Computed values

crystal & space group & system & method & remark & result & measured \\
\hline
MoHoSr$_{2}$O$_{6}$ & P2$_{1}$/c, No. 14 & - & r2SCAN+U & - & crystallographic density D$_{x}$ 6.40 g/cm3; decomposition energy (negative if stable) -9 meV/atom & - \\
Zr$_{4}$YC$_{4}$O & I4/m, No. 87 & - & r²SCAN & - & shear modulus μ 159 GPa; elastic modulus 379 GPa & - \\
Al$_{5}$GaInSb$_{5}$As$_{2}$ & P1, No. 1 & - & r²SCAN & - & bulk modulus B 58 GPa & - \\
monoclinic MoTe$_{2}$ & - & - & r2SCAN+rVV10, harmonic & - & lowest r2SCAN vibrational frequency among modes that double the unit cell (negative for an imaginary mode) 5 cm⁻¹; highest Γ-point phonon frequency without LO-TO splitting (r2SCAN) 280 cm⁻¹; r2SCAN wavenumber of the lowest Γ-point optical phonon (negative when imaginary) 7 cm⁻¹; average phonon frequency ⟨ω⟩ calculated with r2SCAN 149 cm⁻¹; zero-point vibrational energy (ZPVE) from the r2SCAN meta-GGA 27.8 meV/atom; band-edge frequency ratio f$_{upper}$/f$_{lower}$ of the first phononic bandgap calculated with r2SCAN (1 if no gap exists) 1.06 & MoTe2 (1T' monolayer, P21/m): highest zone-centre phonon = 271 cm⁻¹ (monolayer, Raman spectroscopy) \\
ScBiS$_{3}$(100) surface & Pnma, No. 62 & - & r²SCAN & - & γ$_{surf}$ 0.52 J/m2 & - \\
Ta$_{3}$Zr$_{8}$SbO$_{26}$ & C2, No. 5 & - & r²SCAN & - & r2SCAN BTE mean free path Λ$_{50}$ at 50% thermal conductivity accumulation at 300 K 26.8 nm; isotopically pure average lattice thermal conductivity at 300 K (r2SCAN, BTE) 5.04 W/(m K); four-phonon contribution to the total scattering rate of heat-carrying phonons at 300 K (BTE, r2SCAN) 5.1 % & - \\
LaCaLi$_{5}$Te$_{2}$ & P4/nmm, No. 129 & - & r²SCAN & - & optical transmission window width above the lowest-energy plasmon 0.00 eV; width of the hyperbolic energy window 0.00 eV; metric chroma (C*) 51; color coordinate L* 72; colour coordinate a* 5; b* color value (+ yellow, − blue) 50 & - \\
Al$_{2}$GeO$_{5}$ & Pnma, No. 62 & temperature: 300 & r²SCAN & - & c-axis phonon thermal conductivity κ$_{ph}$ at T = 300 K (Boltzmann transport equation, r²SCAN meta-GGA) 13.93 W/(m K) & - \\
Sn$_{2}$CuLiTe$_{3}$ & R3m, No. 160 & - & HSE & - & computed smallest direct band-gap energy E$_{g}$,dir 0.70 eV; crystallographic density D$_{x}$ 5.98 g/cm3 & - \\
Rh$_{6}$Ti$_{2}$B & Fm-3m, No. 225 & - & r²SCAN & - & magnetic moment per atom 0.00 μB per atom & - \\
MoGe$_{2}$ & P6$_{2}$22, No. 180 & temperature: 300 & Boltzmann equation in PET-MAD, on a structure that the potential relaxed and DFT didn't & without scattering by electrons & bb component of the lattice thermal conductivity tensor at 300 K (BTE with MLIP force constants) 4.87 W/(m K); MLIP-based BTE lattice thermal conductivity along c at 300 K 9.65 W/(m K) & - \\
half-Heusler SnAuMg & - & - & r²SCAN & - & phonon-limited resistivity at 300 K along the most conductive direction (r2SCAN) 7.43 μΩ cm; ratio of the largest to the smallest principal resistivity calculated with r2SCAN 1.00; phonon-limited resistivity at 77 K from the Ziman formula (r2SCAN) 1.34 μΩ cm; r2SCAN relative temperature coefficient of the electron-phonon resistivity, d(ln ρ)/dT, at 300 K 0.354 % per K; τ$_{Drude}$ (300 K, r2SCAN) 14.3 fs; unscreened plasma frequency ω$_{p}$ from the r²SCAN functional 6.79 eV & - \\
ZrSi2-type HfSi$_{2}$ & - & - & r2SCAN+D4 & - & bulk modulus B 139 GPa & - \\
BaLaScZrO6 & C2/m & - & LDA & - & bulk modulus B 173 GPa & - \\
Na2LiMgB6C6 & P312 & - & GGA-PBEsol & - & crystallographic density D$_{x}$ 2.33 g/cm3; decomposition energy (negative if stable) 75 meV/atom; total density of states (TDOS) at E$_{F}$ 0.19 per eV per atom & - \\
UAgS$_{3}$ & R-3, No. 148 & - & r2SCAN with independent particles and HSE06's gap, at long wavelengths & - & zero-frequency birefringence at the independent-particle level 0.170; long-wavelength refractive index (IPA) 2.86 & - \\
Ga$_{5}$Rh & I4/mcm, No. 140 & - & GGA-PBEsol & - & logarithmic average phonon frequency ω$_{log}$ 12.1 meV; defect-free London length λ$_{L}$ 57 nm; coherence length ξ of the defect-free superconductor 146 nm; superconducting gap anisotropy on the Fermi surface 32 %; electron–phonon coupling constant times mean square phonon energy 154 meV² & - \\
Mo$_{3}$Ti$_{3}$Sc & R-3, No. 148 & - & r²SCAN & - & mean atomic volume 16.7 Å^3/atom & - \\
Al$_{5}$Zn$_{3}$La$_{2}$ & P4mm, No. 99 & - & GGA-PBEsol & - & bulk modulus B 81 GPa & - \\
half-Heusler AlLiGe & - & temperature: 300 & Boltzmann equation in r2SCAN & - & mean phonon thermal conductivity at 300 K calculated with the r2SCAN functional 18.8 W/(m K); lattice thermal conductivity along the least conductive direction at 300 K (BTE, r2SCAN) 18.77 W/(m K); highest-to-lowest directional ratio of lattice thermal conductivity κ$_{l}$ at 300 K obtained by solving the BTE with r2SCAN force constants 1.00; mean relative phonon linewidth at 300 K (BTE, r2SCAN) 0.86 %; off-diagonal fraction κ$_{OD}$/κ$_{L}$ at 300 K (BTE, r2SCAN) 0.85 % & - \\
LiAgTe6 & P1 & (001) surface & r2SCAN+rVV10 & - & γ$_{surf}$ 0.45 J/m2 & - \\
Be$_{2}$B$_{3}$C$_{2}$N$_{7}$(010) surface & Cm, No. 8 & - & r2SCAN+rVV10 & - & γ$_{surf}$ 2.96 J/m2 & - \\
CsRbTi4V6O24 & R-3 & temperature: 300, mass of: Rb, mass: 204.4 & Boltzmann equation in r2SCAN+U, with Rb's mass set to 204.4 & - & fraction of κ$_{L}$ due to wave-like tunneling at 300 K from the r2SCAN+U Boltzmann transport equation with one element's atomic mass altered 62.82 %; ratio of four-phonon to total scattering for heat-transporting modes at T = 300 K in an r2SCAN+U BTE calculation with the mass of one atomic species altered 24.0 %; phonon MFP at 50% κ$_{L}$ accumulation at 300 K from the r2SCAN+U BTE with the atomic mass of one element modified 1.2 nm; κ$_{L}$ along a at 300 K (r2SCAN+U BTE, one element's mass changed) 1.32 W/(m K); κ$_{ph}$ along b (300 K, Peierls–Boltzmann equation, r²SCAN+U, mass substitution on one element) 1.32 W/(m K); r²SCAN+U Boltzmann transport lattice thermal conductivity κ$_{lat}$ along c at 300 K with one element assigned a different mass 1.44 W/(m K) & - \\
3R-InAgO$_{2}$ & - & - & r²SCAN & - & shear modulus μ 32 GPa; elastic modulus 88 GPa & - \\
Ba$_{3}$Sb & C2/m, No. 12 & - & r2SCAN+rVV10 & the magnetic order is undecided & maximum magnetic moment on an individual atom 0.14 Bohr magnetons; net magnetization 0.06 T; magnitude of the spin polarisation P at the Fermi energy 89 % & - \\
KSnSb & P63mc & - & r2SCAN+rVV10 & - & bulk modulus B 26 GPa & - \\
Pt$_{2}$SrGe$_{2}$ & I4/mmm, No. 139 & - & r²SCAN & - & formation enthalpy -0.79 eV per atom & - \\
Mg$_{2}$GeO$_{4}$ & Imma, No. 74 & - & G0W0 from r2SCAN (with r2SCAN's spin-orbit coupling added) & - & computed direct bandgap E$_{g}$,dir (G0W0 with SOC) 6.22 eV; lowest direct bandgap relative to the fundamental bandgap (one-shot GW with spin-orbit interaction) 0.15 eV & - \\
Sn$_{2}$SbSe & P4/mmm, No. 123 & - & r²SCAN & - & formation enthalpy -0.17 eV per atom & - \\
In$_{2}$BeGeN$_{4}$(001) surface & I-4, No. 82 & - & r2SCAN+rVV10 & may be polar & γ$_{surf}$ 2.45 J/m2 & - \\
W$_{3}$O$_{13}$P$_{2}$ & P-62m, No. 189 & - & GGA-PBEsol & - & lowest intraband plasma frequency over all polarization directions 0.54 eV; free-carrier plasma frequency along the direction where it is highest 4.71 eV; root mean square Fermi velocity 5.09 10⁵ m/s; resistivity–mean free path product 39.5 10⁻¹⁶ Ω m²; ρ$_{0λ}$ along the optimal transport axis 14.6 10⁻¹⁶ Ω m²; ρ × λ (worst-case axis) 259.8 10⁻¹⁶ Ω m² & - \\
Cu$_{6}$Pt & R-3m, No. 166 & - & Meep, on r2SCAN & - & wire-grid polarisation extinction ratio for 248 nm light 18.8 dB; transmission of the wire grid at 248 nm 42 % & - \\